Simulation summary

formula & space group & system & experiment & theory & remark & volume per atom [Å3/atom] \\
\hline
InS (indium(II) sulfide) & Pnnm & - & volume 23.29 Å³/atom (diffraction) & r²SCAN & - & 24.9 \\
Rb2AgInCl6 double perovskite & Fm-3m & -1.5% biaxial strain in the (001) plane & - & PET-OMat-S+D3(BJ) (machine-learned potential) & - & 27.6 \\
FePd3Cu3Al & P-4m2 & - & - & PBEsol & - & 13.0 \\
TiAl (titanium monoaluminide) & P-6m2 & - & - & PBEsol & - & 16.4 \\
C36 NbCo2 & P63/mmc & +2.4% uniaxial strain along [1-100] & unstrained NbCo2 (Fd-3m): volume 12.95 Å³/atom (diffraction) & MACE-MPA-0 (machine-learned potential) & - & 12.9 \\
CuBiTeSe & Pmc2_1 & - & - & PET-OMat-S (machine-learned potential) & - & 28.7 \\
YBO3 (yttrium orthoborate) & R-3c & - & YBO3 (Cmcm): volume 10.89 Å³/atom (diffraction) & SevenNet-0 (machine-learned potential) & - & 8.7 \\
ordered Sc1.5Al0.5BN3 & Cm & - & - & PBEsol & - & 10.5 \\
cubic SrSnO3 & Pm-3m & - & SrSnO3 (Pnma): volume 13.13 Å³/atom (diffraction) & LDA & - & 13.2 \\
LiPt7 & Fm-3m & - & volume 14.41 Å³/atom (diffraction) & PBEsol & - & 14.5 \\
AgAlPt3O8 & R3m & +1% biaxial strain in the (0001) plane & - & PBEsol & - & 11.8 \\
WSSe & P-6m2 & P-6m2 order with 5% unlike pairs & - & PBE+D3(BJ) & - & 18.6 \\
ordered Ba0.5Sr0.5TiO3 & P4/mmm & P4/mmm order with 33% unlike pairs & - & rigid-ion Morse (force field) & - & 12.4 \\
cubic CoZrF6 & Fm-3m & - & volume 15.93 Å³/atom (diffraction) & PBE & not the ground state & 16.8 \\
NbSSe & R3m & +0.8% biaxial strain in the (0001) plane & - & PBE+D3(BJ) & - & 19.9 \\
Ni6AlGe & P4/mmm & - & - & PBE & - & 11.4 \\
AlSb (aluminium antimonide) & Cmcm & -3% uniaxial strain along [010] & unstrained AlSb (F-43m): volume 28.86 Å³/atom (diffraction) & PBEsol & - & 22.6 \\
B3 magnesium telluride & - & - & MgTe (P63mc): volume 33.00 Å³/atom (diffraction) & PBE & - & 34.4 \\
ScNbSi2 & Pmn2_1 & - & - & PET-OMat-S (machine-learned potential) & - & 16.6 \\
KNaZn2F6 & Fm-3m & - & - & PW91 & - & 13.5 \\
ordered Ge0.375Sn0.375Si0.25 & Cm & at 4.5 GPa & - & vdW-DF2 & - & 29.1 \\
ScAuSTe & Pmm2 & - & - & PBEsol & - & 22.2 \\
Rh3Si2 & P-3m1 & - & - & PBEsol & - & 13.8 \\
In3Na5O4 & Cmmm & - & - & PBE & doubtful & 17.8 \\
TaWAl4 & Cmmm & - & - & PET-OMAD-S (machine-learned potential) & - & 15.5 \\
Zn2NiO3 & P-3m1 & -1% biaxial strain in the (0001) plane & - & PBE & - & 9.8 \\
Ba3GeO5 & I4/mcm & - & - & PBE & - & 17.9 \\
TiAs (titanium monoarsenide) & P6_3/mmc & -1% biaxial strain in the (0001) plane & - & PBE & - & 17.3 \\
Pb3CdSnS5 & I4mm & - & - & PET-OMAD-S (machine-learned potential) & - & 24.3 \\
GeSi3C3Sn & P3m1 & at 12 GPa & - & PBEsol & - & 13.0 \\
HfGeO4 (hafnium germanate) & Pmn2_1 & -0.8% biaxial strain in the (001) plane & unstrained HfGeO4 (I41/a): volume 10.34 Å³/atom (diffraction) & PET-MAD-S 1.6 (machine-learned potential) & - & 17.7 \\
ordered In0.75Ga0.25P0.25Sb0.75 & Pmm2 & +2.25% biaxial strain in the (001) plane & - & MACE-MPA-0 (machine-learned potential) & - & 32.4 \\